Benchmark for CdI2 (P-3m1)

Lattice constant a. Measurements give 4.24 Å (diffraction). Calculations give 4.276 Å with HSE06+D3.

Volume. Experiment gives 35.47 Å³/atom (diffraction). Calculations give 35.21 Å³/atom with MACE-MPA-0+D3(BJ) (machine-learned potential), 37.24 Å³/atom with HSE06+D3, 36.58 Å³/atom with rVV10, 36.21 Å³/atom with r2SCAN+D3(BJ) and 34.22 Å³/atom with DFT (LDA).

Lattice constant c. Measurements give 54.68 Å (diffraction). Calculations give 56.45 Å with HSE06+D3.